Calculated properties

CaPb2Zr2 (P4/nmm) was studied in revPBE, where its average DOS within approximately ±0.2 eV of the Fermi level equals 1.230 states/eV per atom.

Within PBE, ordered Sn0.25Ge0.25Si0.5O2 (Cmm2) is found to have a lattice parameter a of 6.220 angstrom, a b-axis length of 6.353 angstrom, a lattice constant c of 5.807 angstrom, a mass density of 5.435 g/cm^3 and a mean nearest-neighbour distance of 1.834 angstrom.

Within PBE, O6ScY3 (R3) is found to have an atomic volume of 13.9 Å³/atom.

Sn (Pm-3m) was studied in PBEsol, where its average electron speed at the Fermi level equals 13.45 10⁵ m/s, its VRH shear modulus G equals 13.63 GPa, its Young's modulus (Voigt–Reuss–Hill average) equals 37.74 GPa, its stiffness matrix element C11 equals 127.7 GPa, its stiffness matrix element C12 equals 17.66 GPa and its stiffness matrix element C44 equals 2.37 GPa. Experimentally, Sn (β (tetragonal), I41/amd) has a shear modulus of 20.6 GPa and a Young's modulus of 44 GPa.

Within PBE, NbS4Ti (R-3m) is found to have an average DOS within approximately ±0.2 eV of the Fermi level of 0.595 states/eV per atom.

Within rSCAN, Ag (Fm-3m) is found to have an atomic volume of 17.2 Å³/atom. When Ag (Fm-3m) is measured, the volume is 17.06 Å³/atom (diffraction).

Within MACE-MPA-0 (machine-learned potential), CuAu-ordered InGaP2 (P-4m2) is found to have a stiffness matrix element C44 of 45.60 GPa, a Poisson's ratio (Voigt–Reuss–Hill average) of 0.291, a HV (empirical estimate) of 5.469 GPa, a longitudinal sound velocity vl (polycrystalline) of 5.341 km s⁻¹, a polycrystalline transverse sound velocity of 2.901 km s⁻¹ and a Debye temperature from elastic constants of 335.1 K.

ZrO2 (Pca21) (-1% biaxial strain in the (001) plane) was studied in r2SCAN+rVV10, where its hole effective mass (harmonic mean over directions) equals 2.071 m0.